DFT results

Compound  Symmetry  Case  Theory  Remark  Result  experimental value
CdGa2PbO6  P-3m1  -  PBE+D3(BJ)  -  computed E_gap 0.00 eV  -
B2 NiAl  No. 221  (001)-plane biaxial strain: +1.5%  r²SCAN  -  cell volume per atom 11.9 Å3/atom  unstrained NiAl (Pm-3m): volume 11.96 Å³/atom (diffraction)
Ca₂CuFeO₄  No. 123  -  GGA-PBEsol  -  net magnetization 0.37 μB/atom  -
RuIr₃O₈  No. 148  -  MACE-MPA-0 (machine-learned potential)  -  lowest optical phonon frequency at Γ (imaginary shown as negative) 152.0 cm⁻¹  -
SnSb₂S₂Te₂  No. 119  -  SCAN  doubtful  density of states within about 0.2 eV of the Fermi energy 0.367 states/eV per atom  -
ordered Sc₀.₈In₀.₂N  No. 12  +2% (001) biaxial strain, out-of-plane dimension fixed  SevenNet-l3i5 (machine-learned potential)  -  E(ε) − E(0) 12.75 meV per atom; direction-averaged in-plane stress σip (positive for tension) 8.181 GPa  -
TiPtSi  F-43m  -  GGA-PBE  -  unit-cell parameter a 5.899 angstrom; calculated density 8.768 g/cm3; mean NN distance 2.554 angstrom; shortest Pt–X distance (X in the first shell) 2.554 angstrom; largest Pt–ligand distance in the first coordination shell 2.554 angstrom  -
Al2S3  R-3c  -1.5% biaxial strain in the (0001) plane  GGA-PBE  without LO-TO splitting  ω_max(Γ) 409 cm⁻¹  -
Mg₃Cd₂Zn₃O₈  No. 156  -  PBE+D3  -  computed minimum direct band gap 0.716 eV  -
BaSrHf₂O₆  No. 44  strained +1.12% in shear between [100] and [010]  r²SCAN  -  me* 0.59 m0  -
MgScSe₂I  No. 10  -  GGA-PBEsol  -  bulk modulus B0 31 GPa  -
WGeSi  No. 63  ε_[100] = -1.6%, uniaxial  PET-OMAD-S (machine-learned potential)  -  E(ε) − E(0) 4.655 meV per atom; stress along the uniaxial loading direction (positive for tension) -6.684 GPa  -
CSi₅  No. 156  -  PBE+D2  -  computed E_gap 0.00 eV  -
LaYGa₂O₆  No. 123  at a pressure of 3 GPa  SevenNet-l3i5 (machine-learned potential)  -  cell volume per atom 11.5 Å3/atom  -
Y₂Fe₁₇C₃  No. 166  -  WC  -  density of states within about 0.4 eV of the Fermi energy 1.047 states/eV per atom; spin polarization near the Fermi level -8.86 %; maximum spin magnetic moment on a single atom 2.391 Bohr magnetons  -
RhCo₃  No. 36  -  GGA-PBE  -  calculated density 9.781 g/cm3; mean NN distance 2.515 angstrom; unit-cell parameter a 8.271 angstrom; unit-cell edge length b 5.137 angstrom; unit-cell edge length c 4.471 angstrom; average nearest-neighbor distance at the 12-coordinate Rh site 2.568 angstrom  -
ReSSe  No. 186  at a pressure of 1 GPa  LDA  -  density of states within about 0.2 eV of the Fermi energy 0.888 states/eV per atom  -
Mg₆ZnO₇  No. 166  +1% (112̄0) biaxial strain, out-of-plane dimension fixed  rigid-ion Morse (force field)  -  E(ε) − E(0) 2.357 meV per atom; direction-averaged in-plane stress σip (positive for tension) 3.894 GPa  -
SrPbRu₂O₆  No. 121  (100)-plane biaxial strain: +2.4%  MACE-MPA-0 (machine-learned potential)  -  cell volume per atom 13.0 Å3/atom  -
TaCoCu  Cmcm  +1.5% shear strain between [001] and [010]  PET-OMat-S (machine-learned potential)  -  E(ε) − E(0) 0.643 meV per atom; shear stress component 1.055 GPa  -
Ba₃HfNb₂O₉  No. 123  -  r²SCAN  -  enthalpy of formation -3.36 eV/atom  -
Ga₂AlN₃  No. 156  (0001)-plane biaxial strain: -0.5%  GGA-PBEsol  -  hole effective mass (harmonic mean over directions) 0.600 m0; E(ε) − E(0) 0.813 meV per atom; direction-averaged in-plane stress σip (positive for tension) -2.238 GPa  -
CuInSiO4  I212121  at 3 GPa  r²SCAN  -  density of states within about 0.4 eV of the Fermi energy 0.346 states/eV per atom  -
In₄P₂AsSb  No. 115  at a pressure of 8 GPa  MACE-MPA-0 (machine-learned potential)  without LO-TO splitting  ω_max(Γ) 342 cm⁻¹  -
Hf2Nb2CN3  R-3m  -  r²SCAN  -  calculated density 10.92 g/cm3; mean NN distance 2.232 angstrom; unit-cell parameter a 3.197 angstrom; unit-cell edge length c 30.77 angstrom; average nearest-neighbor distance at the 6-coordinate Nb site 2.224 angstrom  -
ThO₂  No. 225  strained +1.8% in shear between [001] and [110]  LAK  -  E(ε) − E(0) 1.021 meV per atom; shear stress component 1.222 GPa  -
SnPb₃SSe₂Te  No. 25  -  GGA-PBEsol  -  enthalpy of formation -0.46 eV/atom  -
BaSrHfPbO₆  No. 25  -  HSE  -  computed minimum direct band gap 2.975 eV  -
Co  No. 225  -  revPBE  -  bulk modulus B0 198 GPa  bulk modulus 182 GPa (300 K)
As₂STe₂  No. 8  -  r²SCAN+D3(BJ)  -  enthalpy of formation 0.00 eV/atom  -
CoPd  No. 221  -  AM05  -  density of states within about 0.2 eV of the Fermi energy 1.650 states/eV per atom; Fermi-surface average of vF 2.360 10⁵ m/s; spin polarization near the Fermi level -87.75 %; maximum spin magnetic moment on a single atom 1.935 Bohr magnetons; ΔE relative to P6̄m2 103.7 meV per atom  CoPd (phase not stated): ordered moment 1.97 μB (for Co, neutron diffraction)
CoMg3O4  Pm  -  LDA  doubtful: it includes the strain energy of another functional's geometry  enthalpy of formation -2.37 eV/atom  -